PBE predicts that an isolated sheet of ReNbS2Te2 (remark: doubtful) has an EA of 3.45 eV.

PBE predicts that Y2Fe3Co5B2 [No. 191] has a formation energy from the elements of -0.27 eV/atom.

B3LYP gives GeZnO2 [No. 156] a theoretical electronic band gap of 1.65 eV.

PBE+D4 predicts that CdZn2O3 [No. 44] (ε_biax = -0.75% in the (100) plane) has an elastic strain energy of 0.837 meV per atom and an average in-plane stress (σxx + σyy)/2 (tensile > 0) of -1.310 GPa.

PBE gives AgCuZn2 [No. 123] a V/N of 14.6 A^3/atom.

rVV10 predicts that SnCdSeTe [No. 6] has a V/N of 29.6 A^3/atom.

LDA+U gives Sb2RuFeO6 [No. 25] (remark: doubtful) a density of states within about 0.2 eV of the Fermi energy of 0.287 states/eV per atom, a DOS spin polarization near EF of -47.71 % and a largest on-site spin moment of 3.598 Bohr magnetons.

GFN1-xTB (tight binding) gives Ga3P2As [P3m1] (on the lattice of In3P2As) a Hill shear modulus of 26.13 GPa, an E_Hill of 59.80 GPa, a stiffness matrix element C11 of 64.42 GPa, a stiffness matrix element C12 of 11.32 GPa, a stiffness matrix element C13 of 8.45 GPa and a stiffness matrix element C33 of 66.78 GPa.

r²SCAN gives Cd4S3Se [No. 6] an average distance from the Cd site to its 4 nearest neighbors of 2.576 angstrom.

PBE+U gives GdCu8P4 [No. 87] a largest on-site spin moment of 6.900 Bohr magnetons.

LAK predicts that NbTi2Ni2Si3 [No. 6] has a V/N of 14.4 A^3/atom.

WC gives Pt6GaPb [No. 123] a density of states within about 0.2 eV of the Fermi energy of 0.505 states/eV per atom.

PBEsol gives SnGe3O8 [No. 65] (under uniaxial strain of -2.4% in the [010] direction) a V/N of 9.9 A^3/atom.

MACE-MPA-0 (machine-learned potential) predicts that FeCo2Ni4Au [No. 25] (remark: without LO-TO splitting) has a maximum zone-center phonon frequency (no LO-TO splitting) of 240 cm-1.

PBE0@PBE gives GeBiSb3S7 [No. 156] (external pressure of 0.5 GPa) a theoretical lowest direct band-gap energy E_dir of 1.317 eV.

PBEsol predicts that MgZn2 [No. 15] has a V/N of 16.1 A^3/atom. In experiments on MgZn2 (P63/mmc), the volume is 16.23 Å³/atom (diffraction).